Simulation summary

Q: What does PET-OMat-S (machine-learned potential) give for SrLaCu2Ge12 [I4/mmm] (-0.5% isotropic strain within the (100) plane)?
A: The average volume per atom is 21 Å³ per atom.

Task: estimate the OFR2 result for stannite copper zinc germanium selenide.
Answer: average volume per atom 21 Å³ per atom
In experiments on it, the volume is 21.73 Å³/atom (diffraction).

Q: What does PBEsol give for Sc3GeN2 [P63/mmc] (at 6 GPa)?
A: The average volume per atom is 13 Å³ per atom.

Task: estimate the PBEsol result for YAgSn [P6_3mc].
Answer: average volume per atom 23 Å³ per atom

Q: What does r2SCAN+D3(BJ) give for C6H16Al2Cl4N2 [P-1] (at 1.5 gigapascals)?
A: The average volume per atom is 10 Å³ per atom.

Q: What does vdW-DF3-opt2 give for rhombohedral lanthanum oxyfluoride?
A: The average volume per atom is 16 Å³ per atom.
Experimentally, it has a volume of 15.96 Å³/atom (diffraction).

Task: estimate the r²SCAN result for TaNbW2 [Pmmm] (+1.5% isotropic strain within the (001) plane).
Answer: average volume per atom 17 Å³ per atom

Q: What does r2SCAN-L give for Au2In [C2/m]?
A: The average volume per atom is 20 Å³ per atom.

Q: What does r²SCAN give for KAlTe2 [P4_2/m]?
A: The average volume per atom is 49 Å³ per atom.

Q: What does HSE06 give for Mn2CoGe [F-43m] (remark: doubtful: the run may have ended in a false, metastable or unconverged electronic or spin state)?
A: The average volume per atom is 13 Å³ per atom.

Q: What does HSE06 give for Pb2STe [R3m] (R3m order with 38% unlike pairs)?
A: The average volume per atom is 30 Å³ per atom.

Q: What does PBEsol give for γ-Ti3O5 [C2/c] (-2.4% uniaxial strain along [100])?
A: The average volume per atom is 10 Å³ per atom.
Experimentally, unstrained Ti3O5 (C2/c) has a volume of 10.68 Å³/atom (300 K, diffraction).

Q: What does r²SCAN give for In3AsS3 [Cm]?
A: The average volume per atom is 28 Å³ per atom.

Task: estimate the optB88-vdW result for Ca2HfTiO6 [P4/mcc].
Answer: average volume per atom 12 Å³ per atom

Task: estimate the r²SCAN result for silicon diselenide [C222_1].
Answer: average volume per atom 29 Å³ per atom
When SiSe2 (Ibam) is measured, the volume is 28.25 Å³/atom (diffraction).

Task: estimate the r2SCAN+SOC result for Sr2Ga2Bi [Cmmm].
Answer: average volume per atom 30 Å³ per atom

Q: What does r²SCAN give for Hf2Si5C7 [R3m]?
A: The average volume per atom is 12 Å³ per atom.

Task: estimate the r²SCAN result for Ti2W5 [C2/m].
Answer: average volume per atom 16 Å³ per atom

Q: What does HSE06 give for Cu2ZnSnS4 [I-4] (at 4 GPa)?
A: The average volume per atom is 19 Å³ per atom.
Experiment gives Cu2ZnSnS4 (I-4) at ambient pressure a volume of 20.02 Å³/atom (293 K, diffraction).

Task: estimate the MACE-MPA-0 (machine-learned potential) result for BaSn2O3 [C2/c] (at 0.5 gigapascals).
Answer: average volume per atom 22 Å³ per atom

Task: estimate the r²SCAN result for Mg2CuAlS4 [I-42m].
Answer: average volume per atom 20 Å³ per atom

Q: What does r²SCAN give for KB2SbO6 [R-3]?
A: The average volume per atom is 13 Å³ per atom.
As measured, KB2SbO6 (Cc) has a volume of 12.15 Å³/atom (293 K, diffraction).

Q: What does PBEsol give for Sc2Sn2O7 [C2/m]?
A: The average volume per atom is 14 Å³ per atom.

Q: What does PET-OMat-S (machine-learned potential) give for FeCoMn [Pnma]?
A: The average volume per atom is 10 Å³ per atom.

Task: estimate the PBE0 result for AgLiWO4 [I-4].
Answer: average volume per atom 16 Å³ per atom

Task: estimate the SevenNet-0 (machine-learned potential) result for LiNi2 [Fd-3m].
Answer: average volume per atom 12 Å³ per atom

Task: estimate the PBEsol result for MoZr2N [Immm].
Answer: average volume per atom 16 Å³ per atom

Q: What does PBEsol+D3(BJ) give for CsKSeF6 [P312]?
A: The average volume per atom is 21 Å³ per atom.

Q: What does PBEsol give for Ti5Mo4Ir [P4/mmm]?
A: The average volume per atom is 15 Å³ per atom.

Task: estimate the rev-vdW-DF2 result for silver tricyanomethanide [Ima2] (at 6 gigapascals).
Answer: average volume per atom 13 Å³ per atom

Task: estimate the PBEsol result for cesium cobalt trichloride [P6_3/mmc].
Answer: average volume per atom 25 Å³ per atom
In experiments on CsCoCl3 (P63/mmc), the volume is 27.09 Å³/atom (diffraction).

Task: estimate the r2SCAN+rVV10 result for V2MoSe6 [P-6m2] (-1% strain applied along the [11-20] axis).
Answer: average volume per atom 21 Å³ per atom